Simulation summary

| Crystal | Space group | System | Theory | Remark | Result | lab value |
|---|---|---|---|---|---|---|
| Ac2CuTcO6 | P2_1/c | - | DFT (r2SCAN) | - | mass per unit volume 9.05 g/cm3; energy relative to competing phases -16 meV per atom; atomisation energy per atom 6.00 eV atom⁻¹ | - |
| B8 manganese(II) oxide | - | - | r2SCAN+U | - | mass per unit volume 5.34 g/cm3; energy relative to competing phases 106 meV per atom | MnO (Fm-3m): density = 5.4 g/cm³ (298 K) |
| picotpaulite (TlFe2S3) | - | - | a test of r2SCAN's magnetic order (no splitting calculated) | - | HSE06 mean altermagnetic band splitting 0.000 eV | - |
| Ba2LaNbO6 | C2/m | - | DFT (r2SCAN) | - | mass per unit volume 6.18 g/cm3; atomisation energy per atom 6.44 eV atom⁻¹ | - |
| Cu2NiSnS4 | I-4 | - | DFT (r2SCAN) | - | mean atomic volume 19.0 Å³ per atom | - |
| KCr2SbO6 | P6322 | - | DFT (r2SCAN) | - | site magnetic moment (max.) 2.18 Bohr magnetons; volume magnetization μ0M 0.00 T; energy gain of the FM state over the most stable alternative spin configuration -415 meV per magnetic atom | - |
| NaAlS2 | I4/mcm | - | G₀W₀@r2SCAN, before the exciton | - | calculated Eg (G0W0, no excitonic correction) 5.25 eV | - |
| FeNbCl6 | C2 | - | r2SCAN+U | the magnetic order is undecided | magnetic moment 0.38 μB per atom | - |
| Sr3AlO4F | I4/mcm | - | DFT (r2SCAN) | - | calculated smallest valence-to-conduction band separation at the same k-point 5.42 eV | - |
| divanadium phosphide | Pmmn | - | DFT (r2SCAN) | - | mean atomic volume 12.7 Å³ per atom | - |
| lithium monosilicide | P-43m | - | r2SCAN+rVV10 | - | formation enthalpy 0.25 eV atom⁻¹ | LiSi (I41/a): formation enthalpy = -0.19 eV per atom (at 298 K, from hydrogen sorption equilibria) |
| MnCoNi2 | I4/mmm | - | DFT (r2SCAN) | - | formation enthalpy -0.09 eV atom⁻¹ | - |
| RbAuHfTe3 | P21/m | - | r2SCAN+rVV10 | - | calculated smallest valence-to-conduction band separation at the same k-point 0.34 eV | - |
| Cs2MnS2 | Ibam | - | r2SCAN+rVV10 | - | site magnetic moment (max.) 4.08 Bohr magnetons; volume magnetization μ0M 0.00 T; energy gain of the FM state over the most stable alternative spin configuration -161 meV per magnetic atom | - |
| AlSi4C4N | R3m | - | r2SCANh | - | calculated bandgap energy 2.15 eV | - |
| CsCoO2 | I-42d | element: Co | PBEsol+U+V | - | average linear-response Hubbard U 7.37 eV; linear-response inter-site V averaged over the ligands 1.82 eV; d-orbital contribution to the valence band maximum from PBEsol+U+V 18 % | - |
| CaFeN2 | I-42d | - | DFT (r2SCAN) | - | mean atomic volume 12.4 Å³ per atom | - |
| Ba2BiO4 | Cmce | - | DFT (r2SCAN) | - | magnetic moment 0.00 μB per atom | - |
| Sr2ZnO2Br2 | P-3m1 | - | HSEsol | - | formation enthalpy -2.10 eV atom⁻¹ | - |
| Pr2NiFeO6 | P2_1/c | - | r2SCAN+U | - | mean atomic volume 11.7 Å³ per atom | - |
| CsFeSe2 | C2/m | - | r2SCAN+rVV10 | - | mass per unit volume 4.65 g/cm3; energy relative to competing phases -66 meV per atom; atomisation energy per atom 3.75 eV atom⁻¹ | - |
| Rb3GdCu2S4 | R-3m | - | DFT (r2SCAN) | - | magnetic moment 0.00 μB per atom | - |
| Ca2CoH5 | I4mm | - | DFT (r2SCAN) | - | formation enthalpy -0.56 eV atom⁻¹ | - |
| TaNb2SiB | Cmcm | - | DFT (PBE) | - | magnetic moment 0.00 μB per atom | - |
| CaCu2S2 | I4_1/amd | - | hybrid DFT (HSE06) | - | formation enthalpy -1.08 eV atom⁻¹ | - |
| TlAgS | Pnma | - | r2SCAN+rVV10 | - | formation enthalpy -0.28 eV atom⁻¹ | formation enthalpy = -72.91 kJ/mol, or -0.2519 eV/atom (298 K, EMF) |
| EuThF6 | P-6m2 | - | r2SCAN+U, with Eu²⁺ and U = 5 eV | - | position of the lowest unoccupied 4f level (r2SCAN+U) 15.4 eV; position of the highest occupied 4f level (r2SCAN+U) 4.6 eV | - |
| GdReO4Br2 | I-4m2 | - | r2SCAN+rVV10 | - | formation enthalpy -2.14 eV atom⁻¹ | - |
| HfTiNi2Ir4 | I4/mmm | - | DFT (r2SCAN) | - | calculated bandgap energy 0.00 eV | - |
| ε-vanadyl phosphate | Cc | - | hybrid DFT (HSE06) | - | calculated bandgap energy 3.31 eV | - |
| cesium trifluoride | Pnnm | - | DFT (r2SCAN) | - | magnetic moment 0.00 μB per atom | - |
| AcCuSn | P63/mmc | - | DFT (r2SCAN) | - | shear modulus G 39.2 GPa; tensile modulus 98.2 GPa | - |